DFT results

Experimentally, SiO2 (P43212) has a volume of 14.27 Å³/atom (diffraction). At the BKS (force field) level, α-cristobalite SiO2 [P43212] shows a volume of 13 Å³ per atom. According to revTPSS, zinc-blende GaSb [F-43m] has a volume of 29 Å³ per atom. At the PBEsol level, intermetallic VGa3 [Pm-3n] (under 15 GPa) (remark: not the ground state; doubtful) shows a volume of 14 Å³ per atom. Experiment gives unstrained LuVO4 (I41/amd) a volume of 12.80 Å³/atom (298 K, diffraction). According to PBE, zircon-type LuVO4 [I4_1/amd] (uniaxial strain ε = +4.5% along [001]) has a volume of 13 Å³ per atom. According to PET-OMat-S (machine-learned potential), the zirconium tantalum silicide ZrTa3Si4 [Pmm2] has a volume of 17 Å³ per atom. In the lab, MgWO4 (P2/c) shows a volume of 10.98 Å³/atom (diffraction). According to SevenNet-0 (machine-learned potential), the magnesium tungsten oxide MgWO4 [Cmcm] has a volume of 14 Å³ per atom. Measurements on unstrained BN (P63/mmc) find a volume of 9.04 Å³/atom (diffraction). At the LDA level, h-BN (biaxial ε_∥ = -2.4%, (0001) plane) shows a volume of 8 Å³ per atom. At the PBE+U level, the iron manganese oxide FeMn2O4 [Imm2] shows a volume of 12 Å³ per atom. At the PBEsol level, intermetallic CoAu2AgSn4 [P2/m] (uniaxial strain ε = -1% along [010]) shows a volume of 21 Å³ per atom. At the MACE-MPA-0 (machine-learned potential) level, Hf2ZrTaO8 [C222] shows a volume of 14 Å³ per atom. At the PET-MAD-S 1.6 (machine-learned potential) level, ordered In0.8Al0.2P [Cm] (uniaxial strain ε = -0.75% along [010]) shows a volume of 24 Å³ per atom. At the PBEsol level, Zr3Ta3C4 [P-3m1] (at 5 GPa) shows a volume of 14 Å³ per atom. At the PBE level, SnSi4C2Ge3 [Cm] (+2% uniaxial strain along [001]) shows a volume of 18 Å³ per atom. As measured, Ta (Im-3m) has a volume of 18.01 Å³/atom (diffraction). At the PBEsol level, Ta [Im-3m] shows a volume of 18 Å³ per atom. At the PBE level, the nickel ruthenium germanide Ni2RuGe [Fm-3m] shows a volume of 13 Å³ per atom. Experimentally, unstrained GaAs (F-43m) has a volume of 22.59 Å³/atom (diffraction). According to PBEsol, cubic GaAs (biaxial ε_∥ = +2%, (110) plane) has a volume of 23 Å³ per atom. At the LDA level, the lanthanum bismuth aluminum oxide LaBiAl2O6 [R32] shows a volume of 11 Å³ per atom. According to PBE, the lead germanide PbGe [F-43m] has a volume of 33 Å³ per atom. At the PBEsol level, AlB4N5 [R3m] shows a volume of 7 Å³ per atom. At the PBEsol level, Ga5AlP6 [Cm] (+1% biaxial strain in the (001) plane) shows a volume of 20 Å³ per atom. At the PBE level, RbGeBr2I [P4/mmm] shows a volume of 37 Å³ per atom. According to MACE-MPA-0 (machine-learned potential), Ge2Sb2Se2Te3 [Cm] has a volume of 31 Å³ per atom. At the PET-OMAD-S (machine-learned potential) level, CdHgW2O8 [P2] shows a volume of 13 Å³ per atom. According to PET-OMat-S (machine-learned potential), MoZn3 [Pm-3m] has a volume of 14 Å³ per atom. According to PBE+U, Ni2AlAsO6 [Cmcm] has a volume of 13 Å³ per atom. According to rev-vdW-DF2, AlB3N4 [Imm2] (at 3 GPa) has a volume of 9 Å³ per atom. At the PET-OMat-S (machine-learned potential) level, CrNi3 [R-3m] (-1.2% biaxial strain in the (0001) plane) shows a volume of 11 Å³ per atom. According to r²SCAN, the lanthanum iridium germanide LaIrGe3 [I4mm] (under 6 GPa) has a volume of 19 Å³ per atom. At the PBE level, Ti3IrSi4 [Pm] (-0.5% biaxial strain in the (001) plane) shows a volume of 15 Å³ per atom. According to PBE, intermetallic BaLaAl8 [Cmmm] has a volume of 23 Å³ per atom. At the PBEsol level, the scandium indium aluminum nitride ScInAlN3 [I4mm] (uniaxial strain ε = +2% along [110]) shows a volume of 11 Å³ per atom. According to r²SCAN, the lanthanum scandium aluminum oxide La2ScAlO6 [C2/m] has a volume of 12 Å³ per atom.